DFT results

Sr2HgPb (#123) / r2SCAN / ΔEf: -0.67 eV/atom
SmS (Fm-3m) / PBEsol / ΔEf: -2.13 eV/atom [expt.: formation enthalpy = -430.9 kJ/mol (298 K)]
AgFeO(SeO3) (#19) / r2SCAN+U+rVV10 / ΔEf: -1.00 eV/atom
FeScTiO5 (#14) / r2SCAN+U / ΔEf: -2.97 eV/atom
YAg (#63) / r2SCAN / ΔEf: -0.30 eV/atom [expt.: YAg (Pm-3m): formation enthalpy = -53.6 kJ/mol, or -0.278 eV/atom]
Ni8Pt3Zn (#123) / PBEsol / ΔEf: -0.12 eV/atom
NiB3 (#2) / r2SCAN / ΔEf: -0.03 eV/atom
Ta4B27 (#164), non-spin-polarized / r2SCAN / ΔEf: -0.21 eV/atom
copper(I) ferrite (CuFeO2) (#110) / r2SCAN+U / ΔEf: -1.09 eV/atom [expt.: CuFeO2 (R-3m): formation enthalpy = -1.329 eV/atom (298 K)]
SrRu2Si (#11) / r2SCAN / ΔEf: -0.39 eV/atom
Sc3Hf2Co2Pd4In2Sb3 (I-4m2) / r2SCAN+rVV10 / ΔEf: -0.70 eV/atom
SnTa4WO14 (#9), non-spin-polarized / r2SCAN+rVV10 / ΔEf: -2.81 eV/atom
Ca2ThTe4 (#65) / r2SCAN / ΔEf: -1.70 eV/atom
Pt2Cd2In3 (#36) / r2SCAN / ΔEf: -0.43 eV/atom
CsCuGaAt5 (P3) / r2SCAN+rVV10 / ΔEf: -0.57 eV/atom
Be2InSi2N5 (#33) / r2SCAN / ΔEf: -1.03 eV/atom